D022 tantalum trialuminide [I4/mmm, tetragonal] by DFT (PBEsol) → near-Fermi-level density of states (DOS, window half-width ≈ 0.2 eV) 0.156 states/eV per atom, ⟨v_F⟩ 3.462 10⁵ m/s
ordered Sn0.5Ge0.5 [I-4m2, tetragonal], under 4 GPa by r2SCAN meta-GGA → near-Fermi-level density of states (DOS, window half-width ≈ 0.2 eV) 0.381 states/eV per atom, ⟨v_F⟩ 13.35 10⁵ m/s
silicon(IV) oxide (SiO2) [Ima2, orthorhombic] by DFT (PBEsol) → unit cell dimension a 9.871 Å, lattice parameter b 8.608 Å, c 5.141 Å, ρ 1.827 g/cm³, avg. NN distance r_NN 1.616 Å; vs expt.: SiO2 (hexagonal quartz-like): density 2.65 g/cm³
tetragonal SiS2 [I-42d] by revPBE → average volume per atom 24.4 Å^3/atom; vs expt.: volume 21.34 Å³/atom (diffraction)
VW7N8 [P3m1, trigonal] by PET-MAD-S 1.6 (machine-learned potential) → average volume per atom 10.0 Å^3/atom
Na2Au2SeTe [P4mm, tetragonal] by revPBE → calculated band gap E_g 0.00 eV
wurtzite CdSe [P63mc] by DFT (PBE) → softest optical mode frequency at q = 0 (negative if unstable) 35.48 1/cm
cubic spinel cadmium indium oxide by DFT (PBE) → polycrystalline Poisson's ratio ν (Hill average) 0.343, polycrystalline P-wave velocity 5.288 km/s, polycrystalline shear wave velocity 2.584 km/s, Debye temperature Θ_D from the average sound velocity 354.3 K
ordered Si0.5Ge0.5 [Amm2, orthorhombic], +2.4% biaxial strain in (100), no Poisson relaxation by DFT (PBE) (remark: without LO-TO splitting) → highest phonon wavenumber at q = 0 (without LO–TO splitting) 424 1/cm; vs expt.: Si0.5Ge0.5 (diamond-type random alloy, Fd-3m): highest zone-centre phonon 490 cm⁻¹ (film, 300 K, Raman scattering)
CdHgZn2S4 [P3m1, trigonal], (0001) in-plane biaxial strain of -3% by Stillinger-Weber (force field) → average volume per atom 21.5 Å^3/atom
scandium orthoaluminate (ScAlO3) [C2/c, monoclinic] by DFT (PBE) → directionally averaged hole effective mass (harmonic mean) 0.937 mₑ, total-energy difference E − E_R-3c -0.05 meV atom⁻¹
Hf2Ti3B2C3 [Cm, monoclinic], (010) in-plane biaxial strain of +1% by r2SCAN meta-GGA → near-Fermi-level density of states (DOS, window half-width ≈ 0.2 eV) 0.294 states/eV per atom